Simulation summary

Sr4Fe3MoO12 (strontium iron molybdenum oxide) (space group Cm) by r²SCAN+U => formation energy -2.4 eV per atom
CoCuSb2 (cobalt copper antimonide) (space group P-3m1) by r²SCAN => formation energy 0.0 eV per atom
SrGe4N6 (space group Cm) by r²SCAN => net magnetic moment 0.0 μB per atom
BaPd4P4 (barium palladium phosphide) (space group I4/mmm), NM calculation by r²SCAN+rVV10 => density 6.60 g/cm³, cohesive energy 4.32 eV/atom, states at Fermi level 0.585 per eV per atom
Rh2O3 (rhodium sesquioxide) (space group R-3m) by r²SCAN => volume 11 Å³ per atom
Ta3Ge2 (tantalum germanide) (space group P4/mbm) by r²SCAN => shear modulus 100 GPa, Young's modulus 257 GPa
BiCuOTe (bismuth copper oxytelluride) (space group P4/nmm) by HSE => computed least direct gap 0.79 eV
Mg4VO5 (magnesium vanadium oxide) (space group I4/mmm) by r²SCAN => density 4.01 g/cm³, energy above competing phases 15 meV/atom, cohesive energy 5.38 eV/atom
SrNi12B6 (strontium nickel boride) (space group R-3m) by GGA-PBE => net magnetic moment 0.0 μB per atom
Li2Ba2ZnAs4 (lithium barium zinc arsenide) (space group Ibam) by HSE => computed band gap 0.5 eV
Fe-Sn compound FeSn3 (space group Cmce) by GGA-PBE => net magnetic moment 0.0 μB per atom
Ba-Ni-Bi compound Ba5Ni5Bi (space group P-6m2) by r²SCAN => formation energy -0.1 eV per atom
Cs-Li-Pr-Bi compound Cs4Li2Pr4Bi5 (space group P-3m1) by r²SCAN => formation energy -0.8 eV per atom
Sc2AlSi2 (scandium aluminum silicide) (space group Immm) by r²SCAN => net magnetic moment 0.0 μB per atom
Ca2MgP2 (calcium magnesium phosphide) (space group Pnma) by G₀W₀@r²SCAN => computed excess of the least direct gap over the band gap by G0W0, before the exciton 0.00 eV
Fe-Ru-Sn compound FeRu3Sn2 (space group P-3m1) by GGA-PBE => formation energy 0.0 eV per atom
CeIrPt2B (cerium iridium platinum boride) (space group P4mm) by r²SCAN => bulk modulus 206 GPa
Cu7O4 (copper oxide) (space group R-3m) by r²SCAN => formation energy -0.5 eV per atom
Sr-Au-Zn compound SrAu3Zn2 (space group P6/mmm) by r²SCAN => volume 20 Å³ per atom
NaMoOF2 (space group Imma) by a study of an altermagnet's splitting in HSE06 (with r²SCAN's k-mesh correction) => mean altermagnetic splitting in HSE06 0.017 eV
Sc-Mg-Au compound ScMgAu4 (space group P4/mmm) by r²SCAN => net magnetic moment 0.0 μB per atom
A-site-ordered perovskite YCu3Cr4O12 by r²SCAN => largest atomic moment 2.08 μB, magnetisation 0.00 T, lead of parallel spins over the best other order -47 meV per magnetic atom
Ni-Zn-Sn compound Ni2ZnSn (space group Fm-3m) by GGA-PBE => formation energy -0.2 eV per atom
TaNi3 (space group P21/m) by GGA-PBE => formation energy -0.4 eV per atom
Li2AuTl (space group F-43m) by GGA-PBE => volume 18 Å³ per atom [observed: volume = 17.56 Å³/atom (diffraction)]
V4S3Cl2 (space group R3m) by r²SCAN => largest atomic moment 2.32 μB, magnetisation 0.00 T
TiFe3Co8Al4 (space group R-3m) by r²SCAN => density 7.14 g/cm³, energy above competing phases 13 meV/atom, cohesive energy 4.86 eV/atom, states at Fermi level 0.25 per eV per atom
Rb3BiS3 (space group P213) by HSEsol => computed least direct gap 3.42 eV, computed band gap with spin-orbit coupling 3.13 eV, density 3.99 g/cm³, energy above competing phases -74 meV/atom
Sr3AsN (space group Pnma) by r²SCAN+rVV10 => volume 26 Å³ per atom
Fe2Sn3S6 (iron tin sulfide) (space group P31m) by HSE => computed band gap 1.6 eV
Zr2FeCoSb2 (zirconium iron cobalt antimonide) (space group I-42d) by GGA-PBE => formation energy -0.6 eV per atom
Li2MnSn3O8 (lithium manganese tin oxide) (space group Pc) by a learned potential, on a structure that the potential relaxed and DFT didn't => volume by a learned potential, on a structure that it relaxed and DFT didn't 12.23 Å³ per atom, formation energy by a learned potential, on a structure that it relaxed and DFT didn't -2.020 eV per atom, energy above rivals by a learned potential, on a structure that it relaxed and DFT didn't 71 meV per atom